Simulation summary

formula; symmetry; theory; result; observed
alpha-Co₂O₇P₂; -; r2SCAN+U; volume per atom 11 Å^3/atom; Co2O7P2 (C2/m): volume = 11.36 Å³/atom (298 K, diffraction)
As₂₄Ga₃₁MoSb₈; Cm; r2SCAN+rVV10; "crystallographic density D_x 5.44 g/cm3; decomposition energy (negative if stable) 68 meV/atom; cohesive energy of the solid 3.37 eV/atom; DOS(E_F) 0.01 per eV per atom"; -